Calculated properties

TiZrCN (space group No. 160), neutral antisite Ti on the Zr sublattice, 28-site supercell, all Δμ = 0 relative to the elemental phases; PBEsol; formation enthalpy: 0.15 eV
ordered Mg₀.₂Zn₀.₈Se₀.₈Te₀.₂(010) surface (space group No. 8), 6.1 Å slab; HSE06; calculated Eg: 2.96 eV
MnCoGe(10-10) surface (space group No. 194), 3.5 Å slab; PBEsol; average nearest-neighbor distance: 2.361 Å; height difference between the highest and lowest nuclei in the film: 2.733 Å; minimum nearest-neighbour distance: 2.287 Å
MgCu₃O₄ (space group No. 221); r2SCAN-L; density of states within about 0.4 eV of the Fermi energy: 0.556 states/eV per atom
ordered In₀.₅Ga₀.₅F₃(11-20) surface (space group No. 148), 7.8 Å slab; HSE06; calculated Eg: 5.70 eV
Ir₃Rh (space group No. 194); HSEsol; density of states within about 0.4 eV of the Fermi energy: 0.790 states/eV per atom
TiIr₃ (space group No. 194); LDA; density of states within about 0.2 eV of the Fermi energy: 0.873 states/eV per atom
L12 Pt3Sn (space group Pm-3m), Ni substituting for Sn, 1 in 8; LDA (VWN); density of states within about 0.4 eV of the Fermi energy: 0.633 states/eV per atom; spin polarization ratio near the Fermi energy: -21.23 %; maximum spin magnetic moment on a single atom: 0.961 Bohr magnetons
Li₂OsCl₆ (space group No. 148), Zn dopant on a Li site, 1-in-8 replacement; OFR2; density of states within about 0.4 eV of the Fermi energy: 0.530 states/eV per atom; spin polarization ratio near the Fermi energy: -47.80 %; net μ_spin per cell: 5.292 Bohr magnetons; maximum spin magnetic moment on a single atom: 1.274 Bohr magnetons
Ti5Mo3 (space group P4/mmm); vdW-DF3-opt2 (remark: doubtful: it includes the strain energy of another functional's geometry); ΔEf: -0.06 eV atom⁻¹
lanthanum diselenide (space group No. 12); HSE06; calculated largest Eg near the Fermi energy: 1.674 eV; calculated highest occupied to lowest unoccupied eigenvalue gap: 1.674 eV [experiment: LaSe2 (P21/c): band gap = 1.06 eV (film, optical transmission)]
Al₆BP₇ (space group No. 160), neutral Al vacancy defect (site 6 of 6), calculated in a cell of 56 atoms; LDA; maximum spin magnetic moment on a single atom: 0.271 Bohr magnetons
LaZnAs₂(100) surface (space group No. 129), 4.1 Å slab; PBEsol; surface formation energy: 0.81 J m-2
Rb₃OI (space group No. 221); r2SCAN; unit-cell edge length a: 5.576 Å
Cu2HgGeSSe3 (space group Cm); HSE12s; calculated Eg (direct): 0.811 eV; harmonic average of the effective mass of holes over crystal directions: 0.248 m0
LaAu₃As₂(100) surface (space group No. 2), 8.4 Å slab; HSE06; calculated Eg: 0.00 eV
Na₂MgZrSe₄ (space group No. 10), neutral Se vacancy defect (next to 2 Mg, 3 Na and 1 Zr), 32-site supercell, all Δμ = 0 relative to the elemental phases; r2SCAN; formation enthalpy: 3.37 eV
ZrTa₂N(100) surface (space group No. 129), 9.9 Å slab; HSE06; density of states within about 0.2 eV of the Fermi energy: 0.507 states/eV per atom
Pt₂Pd (space group No. 139), Ni dopant on a Pt site, 1-in-18 replacement; PBEsol; density of states within about 0.4 eV of the Fermi energy: 1.562 states/eV per atom; spin polarization ratio near the Fermi energy: -5.48 %; maximum spin magnetic moment on a single atom: 0.785 Bohr magnetons
ScHfZnIn(110) surface (space group No. 99), 8.9 Å slab; PBEsol; calculated Eg: 0.00 eV
Zr₅Ti₄Ir₄(101) surface (space group No. 87), 7.9 Å slab; PBEsol; density of states within about 0.2 eV of the Fermi energy: 1.152 states/eV per atom
In3Al2P2As3 (space group Imm2), (100) surface, 6.2 Å film; HSE06; conduction band minimum below the vacuum level: 4.59 eV
Cs2PdSb2 (space group C2/c), Ir substituting for Pd, 1 in 6; HSE06 (remark: doubtful: it includes the strain energy of another functional's geometry); ΔE_sub: 1.73 eV
La₃RhSe₂(110) surface (space group No. 139), 12.1 Å slab; PET-MAD-S 1.6 (machine-learned potential); surface formation energy: 0.63 J m-2